First-principles data

According to r2SCAN+rVV10, SbNbCl<sub>4</sub>I<sub>4</sub> [Pmmm] (remark: doubtful: it includes the strain energy of another functional's geometry) has a formation energy of -0.96 eV/atom.
In the lab, SiC (P63mc) shows a formation enthalpy of -66.6 kJ/mol (4H). According to optB88-vdW, 4H-SiC [P6<sub>3</sub>mc] (started as P63mc (form 1)) (remark: doubtful: it includes the strain energy of another functional's geometry) has a formation energy of -0.31 eV/atom.
According to SevenNet-l3i5 (machine-learned potential), ZrHf [Pm-3m] has a formation energy of 0.09 eV/atom.
At the DFT (PBE) level, AlFeSm [Amm2] shows a formation energy of -0.23 eV/atom.
At the SevenNet-0 (machine-learned potential) level, Ta<sub>2</sub>CaSrO<sub>6</sub> [P4/mmm] shows a formation energy of -2.84 eV/atom.
According to PET-OMAD-S (machine-learned potential), Ga<sub>4</sub>C<sub>3</sub> [R-3m] has a formation energy of 0.51 eV/atom.
According to SCAN, stannite ZnCu<sub>2</sub>GeSe<sub>4</sub> (remark: doubtful: it includes the strain energy of another functional's geometry) has a formation energy of -0.39 eV/atom.
At the DFT (PBE) level, NbBiPb<sub>2</sub>O<sub>6</sub> [P4/mmm] shows a formation energy of -1.43 eV/atom.
According to PET-OMat-S (machine-learned potential), CoFe<sub>5</sub>B<sub>6</sub> [Amm2] has a formation energy of -0.37 eV/atom.
At the SevenNet-0 (machine-learned potential) level, Nb<sub>2</sub>HfPb<sub>3</sub>O<sub>9</sub> [Cmmm] shows a formation energy of -2.15 eV/atom.
As measured, TiPbO3 (P4mm) has a formation enthalpy of -1191 kJ/mol (single crystal, 298 K, Knudsen effusion mass spectrometry with DSC heat capacities). At the DFT (PBEsol) level, TiPbO<sub>3</sub> [Amm2] shows a formation energy of -2.41 eV/atom.
According to DFT (r2SCAN), W2MoSi6 [C222] has a formation energy of -0.31 eV/atom.
At the DFT (r2SCAN) level, TaAlO<sub>4</sub> [P-4m2] shows a formation energy of -2.98 eV/atom.
Measurements on CdSe (α, P63mc) find a formation enthalpy of -147.1 kJ/mol, or -0.7623 eV/atom (298.15 K, third-law evaluation, Knudsen effusion vapour pressure). At the rev-vdW-DF2 level, CdSe [Fm-3m] shows a formation energy of -0.49 eV/atom.
At the DFT (PBEsol) level, GaB<sub>6</sub>As<sub>5</sub>Sb<sub>2</sub> [R3m] shows a formation energy of 0.16 eV/atom.
According to DFT (PBEsol), GaMo [P2<sub>1</sub>3] has a formation energy of 0.03 eV/atom.
At the AM05 level, SnZrSr<sub>2</sub>O<sub>6</sub> [P4/mbm] (remark: doubtful: it includes the strain energy of another functional's geometry) shows a formation energy of -2.91 eV/atom.
According to DFT (PBEsol), FePd3B4 [Cm] has a formation energy of -0.12 eV/atom.
At the PBE+D3(BJ) level, SnAuLi<sub>2</sub> [F-43m] shows a formation energy of -0.60 eV/atom.
At the optB88-vdW level, MoWNb<sub>2</sub>S<sub>8</sub> [Pmm2] (remark: doubtful: it includes the strain energy of another functional's geometry) shows a formation energy of -1.12 eV/atom.
According to PBE+D3, ilmenite BiNaO<sub>3</sub> [R-3] has a formation energy of -1.18 eV/atom.
At the r2SCAN+D3(BJ) level, ZnCdNCl [P3m1] (remark: doubtful: it includes the strain energy of another functional's geometry) shows a formation energy of -0.22 eV/atom.
According to PET-OMat-S (machine-learned potential), DyY [R-3m] has a formation energy of 0.02 eV/atom.
At the DFT (LDA) level, AgSi<sub>3</sub> [P6<sub>3</sub>/mmc] (remark: doubtful: it includes the strain energy of another functional's geometry) shows a formation energy of 0.48 eV/atom.